Calculated properties

In<sub>2</sub>TiCl<sub>6</sub> (Fm-3m) by PBEsol, harmonic → lowest zone-centre optic phonon wavenumber calculated with PBEsol (negative when imaginary) -40 cm⁻¹, PBEsol wavenumber of the highest mode at q = 0 with no LO-TO correction 332 cm⁻¹, PBEsol-calculated frequency of the lowest-lying cell-doubling phonon (negative for an unstable mode) -40 cm⁻¹, PBEsol minimum phonon frequency ω<sub>min</sub> (negative if imaginary, otherwise set to 0) -40 cm⁻¹, ω<sub>max</sub> (PBEsol phonons) 373 cm⁻¹
MnPd2O4 (I41/amd) by r²SCAN+U → cell volume per atom 12.1 Å³/atom
Sc<sub>2</sub>CS (P6<sub>3</sub>/mmc) by r2SCAN meta-GGA → mass density 3.62 g cm⁻³, atomisation energy per atom 6.20 eV/atom, density of states at the Fermi level 0.015 per eV per atom
TlLuSCl<sub>2</sub> (Pnma) by HSE06 hybrid DFT → calculated min. direct gap 3.94 eV
magnesite (MgCO3) (R-3c) by r²SCAN0 → calculated energy gap 8.51 eV
Na<sub>4</sub>SiO<sub>4</sub> (P-42<sub>1</sub>c) by HSE06 hybrid DFT → calculated min. direct gap 5.10 eV
Be3O2F2 (Pmc21) by r²SCAN+rVV10 → E<sub>form</sub> -3.21 eV/atom
Heusler LuNi2Sn (Fm-3m) by r2SCAN meta-GGA → mass density 10.66 g cm⁻³, E<sub>hull</sub> (compound itself excluded from the hull) 45 meV per atom, atomisation energy per atom 4.66 eV/atom, density of states at the Fermi level 0.59 per eV per atom
Ba<sub>2</sub>MnTaO<sub>6</sub> (I4/mmm) by r²SCAN+U → maximum atomic magnetic moment μ<sub>max</sub> 3.34 μ_B, saturation magnetisation μ_0M_s 0.00 T, energy of the lowest non-ferromagnetic order relative to the ferromagnetic state -9 meV per magnetic atom
DyLuS<sub>3</sub> (R3) by r2SCAN meta-GGA → mass density 5.64 g cm⁻³
TlZr2O5F (Cm) by r²SCANh → calculated min. direct gap 4.28 eV, mass density 7.42 g cm⁻³, E<sub>hull</sub> (compound itself excluded from the hull) 88 meV per atom
RbAgGe<sub>2</sub>S<sub>5</sub> (P222<sub>1</sub>) by r²SCAN+rVV10 → cell volume per atom 23.7 Å³/atom
V<sub>6</sub>MoGe<sub>6</sub> (P6/mmm) by r2SCAN meta-GGA → E<sub>form</sub> -0.27 eV/atom
NaGeO(AsO<sub>4</sub>) (C2/c) by DFT (PBEsol) → E<sub>form</sub> -1.61 eV/atom
La<sub>4</sub>Sn<sub>2</sub>BrCl<sub>3</sub> (P3m1) by HSE06 with spin-orbit coupling → overall single-axis fraction of the CBM spin texture (HSE06) 36 %, valence-band-edge valley splitting calculated with HSE06 0.000 meV, offset of the smallest direct gap above the band gap from the HSE06 hybrid functional with spin-orbit interaction 0.48 eV
KLi<sub>2</sub>P (R-3m) by r²SCAN+rVV10 → cell volume per atom 21.7 Å³/atom
ThMnZnGe<sub>2</sub> (P4<sub>2</sub>/mmc) by r2SCAN meta-GGA → mass density 8.72 g cm⁻³, atomisation energy per atom 4.18 eV/atom, density of states at the Fermi level 0.282 per eV per atom
huntite-type ErAl<sub>3</sub>(BO<sub>3</sub>)<sub>4</sub> by r²SCAN0 → cell volume per atom 8.8 Å³/atom; vs measured: volume = 8.99 Å³/atom (296 K, diffraction)
Na<sub>2</sub>MnP (Cmcm) by r2SCAN meta-GGA → cell volume per atom 24.2 Å³/atom
NpO<sub>2</sub>F<sub>2</sub> (R-3m) by r²SCAN+rVV10 → mass density 6.74 g cm⁻³, E<sub>hull</sub> (compound itself excluded from the hull) 11 meV per atom, atomisation energy per atom 5.72 eV/atom; vs measured: density = 6.41 g/cm³ (calculated from X-ray cell, X-ray diffraction)
α-SnO (P4/nmm) by rev-vdW-DF2 → E<sub>form</sub> -1.41 eV/atom; vs measured: formation enthalpy = -285.8 kJ/mol (298 K, Barin thermochemical tables)
RbScO<sub>2</sub> (R-3m) by r²SCAN+rVV10 → E<sub>form</sub> -3.01 eV/atom
Ba2CuO2Br (R-3m) by HSE06 hybrid DFT → calculated energy gap 3.83 eV
SrC<sub>2</sub>O<sub>2</sub>N<sub>2</sub> (P2<sub>1</sub>/c) by r²SCAN+rVV10 → net magnetic moment μ 0.00 μ_B/atom